DFT results

1. Hf<sub>2</sub>TiS<sub>5</sub>Se in Cm: rVV10 (remark: without LO-TO splitting) highest optical phonon frequency at Γ 326 cm⁻¹
2. SnZnSeTe in P6<sub>3</sub>mc: r²SCAN+rVV10 (remark: without LO-TO splitting) highest optical phonon frequency at Γ 229 cm⁻¹
3. Zr<sub>2</sub>NbCo<sub>2</sub> in Immm, under biaxial strain of +1.2% in the (001) plane: r2SCAN (remark: without LO-TO splitting) highest optical phonon frequency at Γ 236 cm⁻¹
4. TiPdNi2Ge2 in P4mm: r2SCAN (remark: without LO-TO splitting) highest optical phonon frequency at Γ 288 cm⁻¹
5. PbVO<sub>2</sub>H in P4/mmm, using the BaVO<sub>2</sub>H cell parameters: PBEsol (remark: without LO-TO splitting) highest optical phonon frequency at Γ 855 cm⁻¹
6. NaKF2 in R-3m: PBEsol (remark: without LO-TO splitting) highest optical phonon frequency at Γ 282 cm⁻¹
7. LiMg<sub>3</sub>Ge<sub>8</sub> in R-3m: r2SCAN (remark: without LO-TO splitting) highest optical phonon frequency at Γ 342 cm⁻¹
8. 1T-PdSe<sub>2</sub>: rVV10 (remark: without LO-TO splitting) highest optical phonon frequency at Γ 210 cm⁻¹ [experiment: PdSe2 (orthorhombic puckered pentagonal layered, Pbca): highest zone-centre phonon 271.5 cm⁻¹ (300 K, Raman)]
9. Ag2InBS4 in I-4, +1% biaxial strain in the (001) plane: PBEsol (remark: without LO-TO splitting) highest optical phonon frequency at Γ 604 cm⁻¹
10. Fe<sub>2</sub>Si in P-3m1, under biaxial strain of +0.5% in the (0001) plane: PBEsol (remark: without LO-TO splitting) highest optical phonon frequency at Γ 365 cm⁻¹
11. orthorhombic VIr, +1.2% [010] uniaxial strain: r2SCAN (remark: without LO-TO splitting) highest optical phonon frequency at Γ 349 cm⁻¹
12. Ga<sub>5</sub>As<sub>4</sub>Sb in I-4m2: PBEsol (remark: without LO-TO splitting) highest optical phonon frequency at Γ 266 cm⁻¹